When xenotime terbium(III) phosphate is calculated with DFT (r2SCAN) (remark: 4f moments left out), the net magnetic moment is 0.00 μB per atom.

We ran derived from perturbation theory for the dielectric response (r²SCAN) on BiSeI in Cmc21 and found that its birefringence within the layers is 0.542.

When orthorhombic CdBrCl in #62 is calculated with hybrid DFT (HSE06), the calculated band gap is 3.76 eV.

We ran DFT (r2SCAN) on monoclinic Mo2AlSi3 in #5 and found that its net magnetic moment is 0.00 μB per atom.

When tetragonal ordered Cs0.5Rb0.5PbBr3 in #121 (gap: HSE06, wavelength: 589, thickness: 500) is calculated with an independent-particle absorption spectrum with spin-orbit coupling (PBE, with HSE06's shift), the calculated height of the onset of absorption above the band gap with spin-orbit coupling is 0.05 eV, the spread of the onset of absorption between polarisations with spin-orbit coupling is 0.07 eV, the absorption coefficient at 589 nm with spin-orbit coupling is 3.25 per μm, the limiting solar efficiency of a film 500 nm thick with spin-orbit coupling is 27.8 %, the refractive index at 589 nm with spin-orbit coupling is 2.43 and the birefringence at 589 nm with spin-orbit coupling is 0.194.

When hexagonal LiBaP in #194 (temperature: 300) is calculated with Boltzmann equation in PET-MAD, on a structure that the potential relaxed and DFT didn't, the share of the lattice thermal conductivity that is tunnelling between modes at 300 K by the Boltzmann equation in a learned potential is 2 %, the share of the heat-carrying phonons' scattering that is by four-phonon collisions at 300 K by the Boltzmann equation in a learned potential is 8 % and the free path beyond which half of the heat is carried at 300 K by the Boltzmann equation in a learned potential is 49.9 nm.

Experiment gives In2Te3 (α, cubic, F-43m) an electron mass of 0.7 m_e. We ran r²SCAN+rVV10 on monoclinic indium sesquitelluride in #9 and found that its mean electron effective mass is 0.14 electron masses.

We ran DFT (r2SCAN) on orthorhombic zinc(II) selenocyanate in #43 and found that its formation energy is 0.14 eV per atom.

We ran hybrid DFT (HSE06) on monoclinic MoO3·2H2O in #12 and found that its calculated least direct gap is 4.83 eV.

When tetragonal NaInGeTe4 in #82 is calculated with DFT (PBEsol), the density is 5.01 g/cm³.

In the lab, KZn2(BO3)Br2 (R32) shows an optical gap of 6.01 eV (UV absorption edge). We ran hybrid DFT (HSE06) on rhombohedral KZn2(BO3)Br2 in #155 and found that its calculated band gap is 5.41 eV.

When GaO in Imm2 is calculated with r²SCAN+rVV10, the density is 4.73 g/cm³, the energy above competing phases is 38 meV/atom and the cohesive energy is 4.69 eV/atom.

We ran r²SCAN+D4 on cubic TiIrBi in #216 and found that its volume is 20.3 Å³ per atom.

When orthorhombic silver(I) nitrite in #44 is calculated with HSE06+D3, the net magnetic moment is 0.00 μB per atom.

When InGa3Te4 in R3m is calculated with a calculation of effective masses (r²SCAN on HSE06+D3's structure, without spin-orbit coupling), the mean hole mass is 0.23 mₑ, the density-of-states mass of the electrons is 0.58 mₑ, the electron mass in the lightest direction is 0.24 mₑ, the electron mass in the heaviest direction is 0.25 mₑ, the electrons' distance to the next band at their edge is 0.51 eV and the density-of-states mass of the holes is 0.38 mₑ.

When cubic CuAl in #221 is calculated with r²SCAN, for the best-conducting or the mean polarisation, the energy of the lowest plasmon for the best-conducting or the mean polarisation is 16.52 eV.

We ran r²SCAN+rVV10 on NbO2Br in Ama2 and found that its net magnetic moment is 0.00 μB per atom.

When trigonal CaAlTeBr3 in #156 (temperature: 300, carriers: holes, doping: 19) is calculated with AMSET in r²SCAN with spin-orbit coupling, the mobility of holes at 300 K by AMSET is 26 cm²/(V s) and the Seebeck coefficient with 10¹⁹ holes per cm³ at 300 K by AMSET is 275 μV/K.

We ran DFT (r2SCAN) on trigonal Li3SmSb2 in #164 and found that its volume is 22.0 Å³ per atom.

We ran r²SCAN+rVV10 on WOSCl2 in Imm2 and found that its volume is 23.5 Å³ per atom.

We ran hybrid DFT (HSE06) on NdAgPo2 in P212121 (remark: 4f levels left out) and found that its calculated least direct gap is 1.11 eV.

When trigonal Sc2PI2 in #164 is calculated with DFT (PBEsol), the phonon-limited resistivity at 300 K along the best direction is 18.36 μΩ cm, the ratio of the highest to the lowest resistivity by direction is 30.48, the phonon-limited resistivity at 77 K by Ziman's formula is 3.25 μΩ cm, the rise of the phonon-limited resistivity with temperature at 300 K is 0.38 % per K, the Drude lifetime of the electrons at 300 K is 19.7 fs and the plasma energy in PBEsol is 3.03 eV.

When trigonal K3AgCl2 in #164 is calculated with r²SCAN+rVV10, the volume is 32.9 Å³ per atom.

We ran DFT (r2SCAN) on orthorhombic Ta4NiBeH in #23 and found that its net magnetic moment is 0.00 μB per atom.

We ran DFT (r2SCAN) on trigonal ZrSeS in #156 and found that its mean electron effective mass is 0.71 electron masses.

When cubic CaRhH3 in #221 is calculated with anisotropic Eliashberg theory in PBEsol, the superconducting temperature by anisotropic Eliashberg theory is 0.0 K.

We ran r²SCAN with independent particles and HSE06's gap, where absorption reaches 1 per μm on Mg3ZnO4 in I4/mmm (gap: HSE06, wavelength: 589, thickness: 500) (remark: by direct transitions alone, 1.07 eV above the indirect gap) and found that its photon energy at which absorption reaches 1 per μm is 5.47 eV.

When tetragonal CsBr2F in #129 is calculated with hybrid DFT (HSE06), the calculated band gap is 3.08 eV.

When orthorhombic cesium ditungstate in #64 is calculated with DFT (r2SCAN) (remark: without LO-TO splitting), the highest zone-center phonon frequency is 973 cm⁻¹.

When orthorhombic KLi2BO3 in #38 is calculated with DFT (r2SCAN), the net magnetic moment is 0.00 μB per atom.

We ran DFT (r2SCAN) on orthorhombic Tl2PdBr2Cl2 in #65 and found that its peak power factor with electrons at 600 K for 10 fs along the best axis is 26.5 μW/(cm K²), its peak power factor with holes at 600 K for 10 fs along the best axis is 11.2 μW/(cm K²), its conductivity mass with 10²¹ electrons per cm³ at 600 K is 1.17 mₑ, its conductivity mass with 10²¹ holes per cm³ at 600 K is 1.47 mₑ and its complexity factor with 10²¹ electrons per cm³ at 600 K is 1.1.

When cubic RbNbCl6 in #216 (temperature: 600, doping: 21) is calculated with DFT (r2SCAN), the conductivity mass with 10²¹ electrons per cm³ at 600 K is 3.38 mₑ, the complexity factor with 10²¹ electrons per cm³ at 600 K is 1.5, the peak power factor with electrons at 600 K for 10 fs along the best axis is 30.5 μW/(cm K²), the conductivity mass with 10²¹ holes per cm³ at 600 K is 2.72 mₑ, the complexity factor with 10²¹ holes per cm³ at 600 K is 2.3 and the peak power factor with holes at 600 K for 10 fs along the best axis is 40.2 μW/(cm K²).